[VASP (PBEsol with hybrid band edges)] sample of ZnTe grown at 800 °C (anion share 0.9) with 10^18.9 P and 10^19.5 S dopant atoms per cubic centimeter: log10 p (cm^-3) = 18.90, base-10 logarithm of the compensating charge per cubic centimeter = 16.43, log₁₀ solid solubility (cm⁻³) = 18.30, supersaturation expressed as a chemical potential difference = 0.267 eV
[r2SCAN+rVV10] silver indium ditelluride (AgInTe2) in No. 122: calculated bandgap energy = 0.6 eV; vs experimental value: band gap = 0.96 eV (chalcopyrite)
[r²SCAN] Li2AuSn in No. 216: net magnetization = 0.0 μ_B/atom
[r²SCAN] Si: the Si(001) surface with 3 N and 2 H added, structure 59ba16: energy relative to the initial configuration = -0.80 eV
[r²SCAN] DyIr3B2 in No. 191: V/N = 13 Å^3/atom
[HSE] lithium zinc vanadate (LiZnVO4) in No. 91: calculated direct band gap = 4.40 eV
[r²SCAN] WReB4 in No. 187: formation energy = -0.4 eV/atom
[r²SCAN] Ruddlesden-Popper distrontium stannate in No. 139: mass density = 5.72 g/cc, cohesive energy of the solid = 5.24 eV/atom
[r²SCAN] La2SmAl6 in No. 191: mass density = 4.61 g/cc, E_compound − E_competing phases = 33 meV per atom, electronic density of states at the Fermi level N(EF) = 0.40 per eV per atom
[r2SCAN+rVV10] rutile tin(IV) oxide in No. 136, (1 1 0) face: E_surf = 1.6 J/m2
[r2SCAN+rVV10] LiZrGa2 in P4/mmm, (211) surface: E_surf = 1.7 J/m2
[r²SCAN] zircon-type titanium orthosilicate: net magnetization = 0.0 μ_B/atom
[r2SCAN (on a learned potential's structures, which DFT didn't relax again where its forces were small, with any size correction from that potential's own relaxations)] Na2NiO2 in No. 71, ion: Na, by: vacancy, directions: 1: Na vacancy migration barrier = 0.07 eV
[r2SCAN+rVV10] LiZn2InO4 in No. 82: mass density = 5.41 g/cc, E_compound − E_competing phases = 61 meV per atom, cohesive energy of the solid = 4.15 eV/atom
[r2SCAN+rVV10] wurtzite LaN in P63mc, (0001) surface (remark: may be polar): E_surf = 1.0 J/m2
[r2SCAN+rVV10] Sr2TiSiO6 in Fm-3m: net magnetization = 0.0 μ_B/atom
[GGA-PBE] dimerized Si surface functionalized as H3CO–Si–Si–NH2: combined strain and steric hindrance energy = 0.16 eV per dimer, ionization energy = 3.74 eV
[GGA-PBE] BaNi2Si2 in I4/mmm: V/N = 20 Å^3/atom; vs experimental value: BaNi2Si2 (Cmcm): volume = 19.70 Å³/atom (diffraction)
[HSE (25% exact exchange in Si, 33% in Ge) defect energies with mass action] Ge, doped with 10^20.02 cm⁻³ Al, grown at 700 °C (remark: an upper limit): base-10 logarithm of the compensating charge per cubic centimeter = 12
[r²SCAN] CaY2Cu3Si3 in No. 187, (0001) face, another cut: E_surf = 1.3 J/m2
[r2SCAN, against HSE06's band edges] NaAlSe2 in No. 140, As dopant on a Se site: donor ionization energy ΔED from the conduction band edge = 2.24 eV, dopant acceptor ionisation energy (Ea − Ev) = 1.21 eV, deepest defect level measured from the nearest band edge = 1.21 eV
[r2SCAN+rVV10] LaPdBi in No. 186: mass density = 9.68 g/cc, E_compound − E_competing phases = 43 meV per atom, cohesive energy of the solid = 4.79 eV/atom, electronic density of states at the Fermi level N(EF) = 0.07 per eV per atom
[GGA-PBE] La3Ge in Pm-3m: mass density = 6.91 g/cc, cohesive energy of the solid = 4.49 eV/atom, electronic density of states at the Fermi level N(EF) = 1.37 per eV per atom
[r²SCAN] AlB2-type MgB2 in P6/mmm, (0001) surface: E_surf = 2.1 J/m2
[r2SCAN+rVV10] PbCdTeO6 in No. 163: V/N = 13 Å^3/atom
[r²SCAN] Al3WN5 in No. 1: mass density = 4.93 g/cc, E_compound − E_competing phases = 227 meV per atom, cohesive energy of the solid = 5.76 eV/atom
[r2SCAN+rVV10] La5P4Se in No. 71: V/N = 28 Å^3/atom
[our DFT code (PBEsol)] MgO: MgO with 1 B, 1 O and 2 H added, and 2 Mg removed, in charge state −1, structure a627d6: energy relative to the initial configuration = -1.09 eV
[r²SCAN] RhGeP in No. 31: calculated bandgap energy = 0.0 eV
[r²SCAN] Ti2CuCd in P4/mmm (remark: the magnetic order is undecided): max. atomic moment = 0.77 μB, μ_0M_s = 0.00 T, unsigned degree of spin polarisation at EF = 0.0 %, magnetic energy difference ΔE = E_other − EFM (lowest-energy other order) = -3 meV per magnetic atom
[r²SCAN] NaScO2 in No. 194: self-trapped hole (STH) binding energy = 0.34 eV, ε_STH − ε_VBM = 1.21 eV
[HSE] Li2ZrCl6 in R-3: calculated direct band gap = 4.93 eV